First-principles data

| Crystal | Space group | System | Functional | Remark | ω_max(Γ) [cm^-1] | measured |
|---|---|---|---|---|---|---|
| BaRaCaWO6 | F-43m | - | vdW-DF2 | without LO-TO splitting | 759 | - |
| K2VBr3F | Immm | - | PBEsol | not the ground state; without LO-TO splitting | 389 | - |
| Ba2Lu2O5 | P4/mmm | at 8 GPa | r2SCAN | without LO-TO splitting | 784 | - |
| LaIrGa3 | I4mm | on the lattice of LaNiGa3 | MACE-MPA-0 (machine-learned potential) | without LO-TO splitting | 240 | - |
| Mg6Hf2ZrIn3 | C2/m | at 2 GPa | MACE-MPA-0 (machine-learned potential) | without LO-TO splitting | 257 | - |
| PbZn2Te3 | Imm2 | - | HSE06 | without LO-TO splitting | 173 | - |
| 15R-SiC | R3m | +1.6% uniaxial strain along [11-20] | r2SCAN | without LO-TO splitting | 939 | unstrained SiC (15R, R3m): highest zone-centre phonon 965 cm⁻¹ (Raman) |
| SrCa3S4 | P4/mmm | uniaxially strained by +1.5% along [110] | PBEsol | without LO-TO splitting | 288 | - |
| Ca3S2Te | P-3m1 | - | PBEsol+D3(BJ) | without LO-TO splitting | 303 | - |
| YOH | R-3m | - | r2SCAN+D3(BJ) | without LO-TO splitting | 1142 | - |
| HfIrSn | F-43m | - | LDA | without LO-TO splitting | 170 | - |
| Sn4Cd2SeTe5 | P3m1 | with the lattice vectors of Sn4Ge2SeTe5 | PET-OMat-S (machine-learned potential) | without LO-TO splitting | 138 | - |
| cesium silver indium chloride double perovskite | - | - | r2SCAN | without LO-TO splitting | 283 | highest zone-centre phonon 298 cm⁻¹ (powder, Raman spectroscopy) |
| TiTa4Mo | C2/m | uniaxially strained by +0.75% along [100] | PET-OMat-S (machine-learned potential) | without LO-TO splitting | 224 | - |
| BaSr5SSe3Te2 | Cm | uniaxially strained by -1.6% along [100] | PBEsol | without LO-TO splitting | 188 | - |
| Pd2In3 | P-3m1 | biaxially strained by -0.8% in the (0001) plane | r2SCAN | doubtful: the k-mesh, or the interpolation on it, may be too coarse; without LO-TO splitting | 177 | - |
| Y3Au2Ga | P4/mmm | - | PET-OMat-S (machine-learned potential) | without LO-TO splitting | 153 | - |
| Ti2ZrS4Se2 | P3m1 | -1% biaxial strain in the (0001) plane | rVV10 | without LO-TO splitting | 346 | - |
| ScAgPdIn | F-43m | - | PBEsol | without LO-TO splitting | 208 | - |
| CuPd2In3 | P-3m1 | - | SevenNet-0 (machine-learned potential) | without LO-TO splitting | 142 | - |
| LaFBrI | R3m | - | r2SCAN+D3(BJ) | without LO-TO splitting | 287 | - |
| In2B2AsBi3 | C2 | - | PBEsol | without LO-TO splitting | 545 | - |
| SrCaSb | I4/mmm | at 4 GPa | MACE-MPA-0+D3(BJ) (machine-learned potential) | without LO-TO splitting | 235 | - |
| YVN2 | P63/mmc | - | optB88-vdW | without LO-TO splitting | 672 | - |